Ca4TiN4 (P-1): theory against experiment

Volume: calculated: DFT-PBE 15.91 Å³/atom; DFT-PBEsol 15.35 Å³/atom; r2SCANh 15.61 Å³/atom; MACE-MPA-0 (machine-learned potential) 15.92 Å³/atom; DFT-HSE06 15.64 Å³/atom; r2SCAN+rVV10 15.53 Å³/atom; HSEsol 15.26 Å³/atom; DFT-r2SCAN 15.67 Å³/atom; HSE06+D3 14.96 Å³/atom; PET-OMat-S (machine-learned potential) 15.96 Å³/atom | measured: 15.77 Å³/atom (diffraction)